First-principles data

[HSE06] PtGaSe3 (P3m1, #156): calculated band gap = 0.81 eV
[r2SCAN+U] CoF3 (Cmmm): volume = 13.7 Å³ per atom [experiment: CoF3 (R-3c): volume = 12.09 Å³/atom (diffraction)]
[r2SCAN+rVV10] lithium iron nitride (Li3FeN2) (Ibam, #72): density = 3.19 g/cm³, energy above competing phases = -87 meV/atom, cohesive energy = 3.82 eV/atom
[HSE06] Co(OH)2 (P-3m1): largest atomic moment = 2.65 μB, magnetisation = 0.00 T, lead of parallel spins over the best other order = 1 meV per magnetic atom
[r2SCAN] La2Au2ZnSn (Pmc21): net magnetic moment = 0.00 μB per atom
[r2SCAN] Ta3MoNi2 (Fmm2, #42): formation energy = -0.18 eV per atom
[r2SCAN] CaMg3Zn2P4 (P-3m1, #164): formation energy = -0.80 eV per atom
[r2SCAN] AlThSbO6 (P312, #149): energy above competing phases = 22 meV/atom
[r2SCAN] LaAu5Sb2 (R3, #146): bulk modulus = 83 GPa
[HSEsol] BaYCuTe3 (Cmcm, #63): calculated band gap = 1.06 eV
[r2SCAN+rVV10] KTcO2F (I41/amd, #141): formation energy = -1.96 eV per atom
[rev-vdW-DF2] AsClF6 (P1, #1): volume = 17.0 Å³ per atom
[r2SCAN] Sc3Fe4Ge4 (Immm, #71): net magnetic moment = 0.00 μB per atom
[r2SCAN+U fit to orders] Mg4Co2GeO8 (I4/mmm, #139), transition: Néel: mean-field Néel temperature by the fit to orders = 299 K, Curie-Weiss temperature by the fit to orders = -352 K, magnon bandwidth by the fit to orders = 53 meV, magnon speed by the fit to orders = 19.3 km/s
[r2SCAN] KCuZnF6 (F-43m): formation energy = -2.31 eV per atom
[PBEsol] Ni3SnSiP (Cmc21, #36): net magnetic moment = 0.00 μB per atom
[r2SCAN] CsBa3Ge24 (Fm-3m, #225): formation energy = -0.10 eV per atom
[r2SCAN+rVV10] TlAs2O6 (P-31m, #162): bulk modulus = 105 GPa
[r2SCAN] SrPt3Si2 (P6/mmm, #191): formation energy = -0.89 eV per atom
[r2SCAN] NbCo2Rh5 (P4/mmm, #123) (remark: the magnetic order is undecided): net magnetic moment = 0.74 μB per atom
[r2SCAN] La2Al3I12Cl3 (R32, #155): energy above competing phases = 25 meV/atom
[r2SCAN+rVV10] tungsten(VI) oxide (WO3) (Ibam, #72): volume = 13.5 Å³ per atom [experiment: WO3 (P21/c): volume = 13.22 Å³/atom (diffraction)]
[HSE06] RbCuBr4 (C2/c, #15): calculated band gap = 1.33 eV
[r2SCAN] ZnAl2Se4 (I-4): density = 4.27 g/cm³, energy above competing phases = -30 meV/atom, cohesive energy = 3.67 eV/atom [experiment: density = 4.37 g/cm³ (direct experimental density, not x-ray)]
[r2SCAN] BeCoSiO4 (I212121, #24): largest atomic moment = 2.46 μB, magnetisation = 0.00 T, lead of parallel spins over the best other order = -2 meV per magnetic atom
[r2SCAN] Zn3TaO3F5 (Pmm2, #25): density = 6.26 g/cm³, energy above competing phases = 8 meV/atom, cohesive energy = 4.77 eV/atom
[r2SCAN] NbMoB2 (Amm2, #38), (1 1 3) surface plane: surface energy = 3.23 J/m²
[r2SCAN] Rb2LiAsO4 (Cmc21, #36): net magnetic moment = 0.00 μB per atom
[r2SCAN] CsNaLi2(N3)4 (C2, #5): density = 2.15 g/cm³, energy above competing phases = 79 meV/atom, cohesive energy = 4.01 eV/atom
[r2SCAN+U] GdCrO3 (Imma): net magnetic moment = 0.00 μB per atom
[HSE06] Hg2SiSe4 (I-4, #82): calculated band gap = 1.66 eV
[r2SCAN+U] Tl3CoO6 (Cmc21, #36): volume = 13.5 Å³ per atom